Calculated properties

Formula  Space group  Case  Method  Remark  Highest Γ-point phonon frequency [cm^-1]  experiment
CdIn2Se4  P-42m  -3.6% uniaxial strain along [100]  PBEsol  without LO-TO splitting  213  -
orthorhombic Cd2MgSSe2  Imm2  under biaxial strain of -3.6% in the (001) plane  PET-OMAD-S (machine-learned potential)  without LO-TO splitting  336  -
trigonal PdPtRb4C4  P-3m1  -  revPBE  without LO-TO splitting  1798  -
tetragonal ordered AlP0.2As0.8  I-4  under biaxial strain of -1.5% in the (001) plane  GFN1-xTB (tight binding)  without LO-TO splitting  411  -
monoclinic ordered Zr0.25Hf0.75N  C2/m  -  PET-OMat-S (machine-learned potential)  without LO-TO splitting  504  -
La5Sb3  P63/mcm  -  PBE  without LO-TO splitting  142  -
rhombohedral CuAuLi4Sb2  R3m  ε_biax = +3% in the (0001) plane, all other strains zero  PET-OMat-S (machine-learned potential)  without LO-TO splitting  354  -
w-boron nitride  -  -  PBEsol+D3(BJ)  without LO-TO splitting  1124  BN (hexagonal, AA' stacking, P63/mmc): highest zone-centre phonon = 1367 cm⁻¹ (infrared spectroscopy)
rhombohedral ordered RuGe0.75Sn0.25  R3  -  PET-MAD-S 1.6+D3(BJ) (machine-learned potential)  without LO-TO splitting  286  -
tetragonal NbP (niobium phosphide)  I41md  under uniaxial strain of +1.5% in the [001] direction  PET-MAD-S 1.6 (machine-learned potential)  without LO-TO splitting  357  unstrained NbP (I41md): highest zone-centre phonon = 391 cm⁻¹ (single crystal, Raman at room temperature)
hexagonal Pd5Sr  P6/mmm  -  PBE  without LO-TO splitting  236  -
cubic Ge (germanium)  Ia-3  -  LDA  without LO-TO splitting  252  Ge (diamond cubic, Fd-3m): highest zone-centre phonon = 300.5 cm⁻¹ (300 K, micro-Raman spectroscopy)